First-principles data

NbW2CN2 (P-6m2, hexagonal), (0001) plane strained biaxially by -0.8% by GGA-PBEsol → density of states N(E) averaged over approximately EF ± 0.2 eV 0.290 states/eV per atom, elastic strain energy 3.526 meV atom⁻¹, half-trace of the in-plane stress tensor (compression negative) -6.695 GPa
InGa5Te5Se, isolated sheet, both in-plane lattice constants changed by +0.75% by r²SCAN (remark: doubtful) → conduction band minimum below the vacuum level 3.99 eV
MoCSi (I4mm, tetragonal), (001) plane strained biaxially by +1% by GGA-PBEsol → atomic volume 11.6 Å³/atom
Al3PAs2 (P3m1, trigonal), +2.4% biaxial strain in (0001), no Poisson relaxation by GGA-PBEsol → lowest zone-center optical phonon frequency (negative if imaginary) 68.29 cm-1, relative permittivity εr (electronic contribution, averaged over directions) 9.374
LuAgSe2 (P212121, orthorhombic) by r²SCAN → hole effective mass (harmonic mean over directions) 0.583 mₑ
Hf2ZrTiSi4 (Pm), +0.8% biaxial strain in the (010) plane by GGA-PBE → atomic volume 17.0 Å³/atom
TiCrO3 (R3c, rhombohedral) by GGA-PBE → E_form -2.43 eV per atom
TlBiSe2 (R-3m) by GGA-PBE (remark: doubtful: the gap is so narrow that the bands may be inverted) → average electron effective mass 0.10 mₑ
Ge2SiN4 (I-42d), -2% biaxial strain in the (001) plane by GGA-PBEsol → calculated Eg (direct) 2.929 eV
Ga4AsP3 (Amm2, orthorhombic) by GGA-PBE (remark: without LO-TO splitting) → ω_max(Γ) 343 cm-1
MoReS2Se2 (P3m1, trigonal), at 4.5 GPa by PBE+D3(BJ) → density of states N(E) averaged over approximately EF ± 0.2 eV 0.412 states/eV per atom
BaCa2F6 (P-3m1, trigonal), fixed SrCa2F6 cell by HSE03 → calculated Eg (direct) 8.980 eV
1T-platinum(IV) selenide by r²SCAN+rVV10 → atomic volume 21.3 Å³/atom; vs lab value: volume = 20.18 Å³/atom (diffraction)
HfPdSe2Te2 (Pm, monoclinic) by PBE+D3(BJ) → crystal density 8.067 g/cm³, average nearest-neighbor distance 2.631 Å, unit-cell edge length a 5.960 Å, unit cell dimension b 3.841 Å, length of lattice vector c 6.278 Å, β (conventional cell) 90.65 deg
GaAl4P5 (I-4m2), -1% biaxial strain in the (001) plane by HSE → calculated Eg (direct) 2.492 eV
Cs2Pb2Cl5Br (Cmmm) by PW91 (remark: doubtful: it includes the strain energy of another functional's geometry) → E_form -1.54 eV per atom
willemite-II trisilicon tetranitride, (001) plane strained biaxially by +2% by PBE0@PBE → calculated Eg (direct) 6.294 eV; vs lab value: unstrained Si3N4 (Fd-3m): band gap = 4.85 eV (powder, soft X-ray emission and absorption)
lead(II) zirconate (Amm2, orthorhombic), (001) plane strained biaxially by -0.8% by LAK → average electron effective mass 0.37 mₑ
Lu2Sc2Si3 (P-6m2, hexagonal) by MACE-MPA-0 (machine-learned potential) → atomic volume 25.2 Å³/atom
AlB5As6 (Amm2, orthorhombic), at 0.5 GPa by PBE+D3(BJ) → unit-cell edge length a 6.877 Å, unit cell dimension b 3.453 Å, length of lattice vector c 18.35 Å, crystal density 4.044 g/cm³, average nearest-neighbor distance 1.981 Å, minimum first-shell distance around As 1.885 Å
Pb2NbSnO6 (I4/m, tetragonal) by r²SCAN → atomic volume 13.6 Å³/atom
lanthanum(III) fluoride (P-3m1, trigonal), at 12 GPa by GGA-PBEsol → static dielectric constant ε0 12.4; vs lab value: LaF3 (hexagonal, P-3c1) at ambient pressure: static permittivity = 13
wurtzite indium mononitride (P63mc, hexagonal), +1.5% biaxial strain in (0001), no Poisson relaxation by LAK → elastic strain energy 6.555 meV atom⁻¹, half-trace of the in-plane stress tensor (compression negative) 4.407 GPa
HfO2 (Pca21), -1.5% biaxial strain in the (001) plane by GGA-PBEsol → atomic volume 10.8 Å³/atom; vs lab value: unstrained HfO2 (P21/c): volume = 11.53 Å³/atom (diffraction)
Ge5SnN8 (R-3m, rhombohedral) by GGA-PBE → calculated Eg (direct) 1.324 eV
Cs2CdPbBr6 (Fm-3m, cubic), (001) plane strained biaxially by +1% by GGA-PBE → hole effective mass (harmonic mean over directions) 0.508 mₑ
Sn2GeSiO8 (Cmmm), -0.75% uniaxial strain along [010] by GGA-PBEsol (remark: doubtful: the differences between the cells may be largely numerical noise or rounding) → hole effective mass (harmonic mean over directions) 1.336 mₑ
TaRu3 (Pm-3m) by LDA → density of states N(E) averaged over approximately EF ± 0.2 eV 1.060 states/eV per atom, average Fermi velocity 5.051 10⁵ m/s
Hf3ZrO8 (P-42m), +2% biaxial strain in the (001) plane, other dimensions held by PET-MAD-S 1.6 (machine-learned potential) → elastic strain energy 16.72 meV atom⁻¹, half-trace of the in-plane stress tensor (compression negative) 11.50 GPa
Sr2TiPbO6 (I4/m, tetragonal) by GW (G₀W₀@PBE) → calculated E_gap 2.55 eV
PbMoS2Se2 (Cm, monoclinic) by LDA → density of states N(E) averaged over approximately EF ± 0.2 eV 0.446 states/eV per atom
HfPtSe4 (P2/m, monoclinic) by r²SCAN → calculated Eg (direct) 0.677 eV